Computed values

Within SOGGA, Sn2MnTe4 [C2/m, #12] (parallel magnetic moments) is found to have a D(E) averaged from about 0.4 eV below to about 0.4 eV above EF of 0.473 states/eV per atom, a DOS spin polarization near EF of 10.32 % and a largest local magnetic moment (spin contribution) of 3.526 Bohr magnetons.
Sn6S2PoTe3 [C2/m, #12] was studied in PET-MAD-S 1.6 (machine-learned potential), where its lowest optical phonon frequency at Γ (imaginary shown as negative) equals -60.82 cm-1.
Within SevenNet-0 (machine-learned potential), CuAgF2 [Pmma] (remark: doubtful: it relaxed to a cell whose proportions differ from the given one's by over 8%) is found to have a lowest optical phonon frequency at Γ (imaginary shown as negative) of -216.2 cm-1.
Within PET-OMat-S (machine-learned potential), ZrGeO4 [P-4m2, #115] is found to have a V/N of 11.0 Å³/atom. Experiment gives ZrGeO4 (I41/a) a volume of 10.41 Å³/atom (diffraction).
Al2BAs3 [Imm2, #44] was studied in GGA-PBEsol (remark: doubtful), where its one-third of the trace of the high-frequency dielectric tensor equals 10.83 and its isotropically averaged refractive index n(λ → ∞) equals 3.292.
Cu4TeSe5 [I4/m] was studied in rev-vdW-DF2, where its D(E) averaged from about 0.2 eV below to about 0.2 eV above EF equals 0.514 states/eV per atom.
C6Al2Cl10N2S4 [P-1, #2] (under 6 GPa pressure) was studied in rVV10 (remark: doubtful), where its directional harmonic mean hole mass ⟨1/mh*⟩⁻¹ equals 3.356 m₀.
Hf3Fe4Al [R-3m, #166] was studied in DFT-LDA, where its D(E) averaged from about 0.2 eV below to about 0.2 eV above EF equals 0.966 states/eV per atom.
VNbO4 [P-4m2, #115] was studied in r²SCAN, where its V/N equals 10.0 Å³/atom.
Within r²SCAN, Fr2NiH4 [I4/mmm, #139] (under 3 GPa pressure) is found to have a V/N of 20.5 Å³/atom.
BaPdIrSi2 [I-4m2, #119] was studied in PET-OMat-S (machine-learned potential) (remark: without LO-TO splitting), where its highest Γ-point phonon frequency equals 318 cm-1.
Cs2PF6 [Fm-3m, #225] was studied in SevenNet-0 (machine-learned potential), where its V/N equals 34.1 Å³/atom.
Hf5TaAg2 [P-4m2, #115] (uniaxial [001] strain of +1.2%) was studied in r2SCAN+SOC, where its D(E) averaged from about 0.2 eV below to about 0.2 eV above EF equals 0.871 states/eV per atom.
Mg2V3O8 [C2/m, #12] (biaxially strained by -3% in the (001) plane) was studied in HSE, where its length of lattice vector a equals 10.24 Å, its lattice parameter b equals 5.534 Å, its unit-cell edge length c equals 4.843 Å, its density ρ equals 4.227 g cm⁻³, its average distance from each atom to its closest neighbor equals 1.858 Å and its shortest V–neighbor distance in the first coordination shell equals 1.822 Å.
TaSiC2 [Pmm2, #25] was studied in rev-vdW-DF2, where its V/N equals 11.6 Å³/atom.
Within PET-OMat-S (machine-learned potential), Ca4HgSn2 [R-3m, #166] is found to have an elastic tensor component C44 of 23.03 GPa, a VRH Poisson's ratio of 0.215, a vL (polycrystal) of 3.744 km s⁻¹, a polycrystalline shear wave velocity of 2.255 km s⁻¹ and a Debye characteristic temperature from elastic data of 234.3 K.